Computed values

CsNi2In9 [P6/mmm] by DFT (r2SCAN) → V/N 24.6 Å³/atom
BiOCl [Pnma] by r2SCAN+rVV10 → V/N 19.4 Å³/atom; vs observed: BiOCl (P4/nmm): volume = 18.59 Å³/atom (diffraction)
CaYH4 [P4/mmm] by DFT (r2SCAN) → V/N 12.3 Å³/atom
hexagonal Al3BC [No. 194] by DFT (r2SCAN) → V/N 12.3 Å³/atom